γ′-TaCo3, +1.6% biaxial strain in the (111) plane by DFT-PBEsol -> volume per atom 12 Å^3/atom; vs experiment: unstrained TaCo3 (Pm-3m): volume 12.36 Å³/atom (diffraction)
NbNi6Al (space group P-6m2) by SevenNet-l3i5 (machine-learned potential) (remark: without LO-TO splitting) -> highest optical phonon frequency at Γ 292 cm⁻¹
LaYPtRh (space group Amm2) by PET-MAD-S 1.6 (machine-learned potential) -> Voigt–Reuss–Hill shear modulus 24.78 GPa, VRH-averaged elastic modulus E 66.99 GPa, Poisson's ratio (Voigt–Reuss–Hill average) 0.352, vL (polycrystal) 3.368 km/s, polycrystalline transverse sound velocity 1.611 km/s, elastic-constant Debye temperature TD 190.1 K
Pt5Pd (space group Cmmm), +4.5% shear strain between [001] and [100] by DFT-r2SCAN -> density of electronic states g(E) within roughly 0.2 eV on either side of the Fermi level 1.648 states/eV per atom, strain-induced change in total energy 6.588 meV/atom, shear component of the stress tensor 3.247 GPa
BaPtNiAs2 (space group I-4m2) by SevenNet-0 (machine-learned potential) (remark: without LO-TO splitting) -> highest optical phonon frequency at Γ 196 cm⁻¹
GeAs2Te4 (space group R-3m), -1.2% biaxial strain in the (0001) plane by rVV10 -> wavenumber of the lowest-lying optical phonon at the Brillouin zone centre (negative if imaginary) -59.36 cm⁻¹
Nb2W3Mo4 (space group P-3m1), -0.5% biaxial strain in the (0001) plane by r²SCAN+SOC -> density of electronic states g(E) within roughly 0.2 eV on either side of the Fermi level 0.422 states/eV per atom
Ta3Sb2 (space group R-3m), on the lattice of Sc3Sb2 by DFT-HSE06 -> theoretical energy band gap 0.0 eV
Mg2ZnO3 (space group I4/mmm), +2.4% uniaxial strain along [110] by DFT-r2SCAN -> theoretical energy band gap 3.1 eV
hexagonal LiO (space group P6_3/mmc), +4.5% shear strain between [0001] and [11-20] by DFT-PBEsol -> ε(0) 10
Sr2CaSbCl3 (space group P4/mmm) by DFT-PBEsol -> harmonic mean of the directional hole effective masses 0.317 m0, Voigt–Reuss–Hill shear modulus 19.82 GPa, VRH-averaged elastic modulus E 49.15 GPa, elastic stiffness coefficient c11 71.97 GPa, elastic stiffness coefficient c12 7.54 GPa, elastic stiffness coefficient c13 8.98 GPa
SnO2 (space group Pbca), +1% biaxial strain in the (001) plane by DFT-r2SCAN -> wavenumber of the lowest-lying optical phonon at the Brillouin zone centre (negative if imaginary) 68.77 cm⁻¹
CoPt4Ni (space group P4/mmm), +1.5% uniaxial strain along [100] by PBEsol+DMFT -> largest paramagnetic-state d-shell local moment at long times 1.338 μ_B, largest instantaneous d-shell magnetic moment 1.807 μ_B, quasiparticle mass enhancement 1/Z 2.115
Nb4C3 (space group I4/mmm) by DFT-r2SCAN -> phonon-limited basal-plane resistivity at 300 K 41.17 μΩ cm, phonon contribution to the c-axis resistivity at 300 K 92.51 μΩ cm, λe-ph 0.781, mean free path of electrons at 300 K 3.672 nm
Zn2SiGePAs3 (space group P1) by PET-OMat-S (machine-learned potential) -> wavenumber of the lowest-lying optical phonon at the Brillouin zone centre (negative if imaginary) 79.11 cm⁻¹
AcSBr (space group P4/nmm), +2.4% uniaxial strain along [001], other dimensions held by DFT-r2SCAN -> ε(0) 13
SiC (space group Imm2), +0.8% biaxial strain in the (100) plane by DFT-r2SCAN -> theoretical minimum direct energy gap 2.067 eV; vs experiment: unstrained SiC (3C, F-43m): smallest direct gap 5.8 eV (X5v-X1c critical point transition, assigned with band calculation, reflectivity)
Au3Ag4 (space group Immm), +1.2% uniaxial strain along [010] by MACE-MPA-0 (machine-learned potential) (remark: without LO-TO splitting) -> highest optical phonon frequency at Γ 134 cm⁻¹
La2O2Se (space group I4/mmm) by DFT-r2SCAN (remark: without LO-TO splitting) -> highest optical phonon frequency at Γ 448 cm⁻¹
In3Ga2P5 (space group R3m) by DFT-HSE06 (remark: doubtful: it includes the strain energy of another functional's geometry) -> ΔHf -0.4 eV atom⁻¹
MgCd2Sb2 (space group P-3m1), on the lattice of MgCd2As2 by sX-LDA -> theoretical energy band gap 0.0 eV
Mg3Sb2O8 (space group R-3m) by PET-OMAD-S+D3(BJ) (machine-learned potential) -> Voigt–Reuss–Hill shear modulus 110.8 GPa, VRH-averaged elastic modulus E 257.7 GPa, elastic stiffness coefficient c11 263.4 GPa, elastic stiffness coefficient c12 39.05 GPa, elastic stiffness coefficient c13 75.80 GPa, elastic stiffness coefficient c33 238.8 GPa
K3AgBr3I (space group Cm) by DFT-r2SCAN -> electron band mass 0.40 m0
In3Al2P2Bi3 (space group R3m) by GAM -> volume per atom 33 Å^3/atom
NiAl4Ge (space group P4/mmm) by DFT (LDA) -> volume per atom 16 Å^3/atom
La2P (space group Pnnm) by DFT-PBEsol -> volumetric mass density 5.436 g/cm^3, average distance from each atom to its closest neighbor 2.883 angstrom, lattice parameter along the a axis 6.666 angstrom, b 6.948 angstrom, unit-cell edge length c 4.073 angstrom, mean La-site bond distance (CN = 3) 2.892 angstrom
RbCrS2 (space group R3m), +1% biaxial strain in the (10-10) plane by SevenNet-l3i5 (machine-learned potential) -> volume per atom 22 Å^3/atom
W2V3C5 (space group P-6m2) by DFT-r2SCAN (remark: doubtful) -> intrinsic resistivity at 300 K 112 μΩ cm
Cd2Si2AsP3 (space group C2), on the lattice of Cd2Ge2AsP3 by PET-MAD-S 1.6 (machine-learned potential) (remark: without LO-TO splitting) -> highest optical phonon frequency at Γ 428 cm⁻¹
K2ZnGeCl6 (space group R3), -1.5% biaxial strain in the (10-10) plane by DFT-r2SCAN (remark: without LO-TO splitting) -> highest optical phonon frequency at Γ 348 cm⁻¹
BAl2N3 (space group Cc), +1% biaxial strain in the (100) plane by PET-MAD-S 1.6 (machine-learned potential) -> strain-induced change in total energy 3.081 meV/atom, average in-plane normal stress (+ tensile, − compressive) 5.539 GPa
Ti3HfCN3 (space group I4mm) by AM05 -> density of electronic states g(E) within roughly 0.2 eV on either side of the Fermi level 0.354 states/eV per atom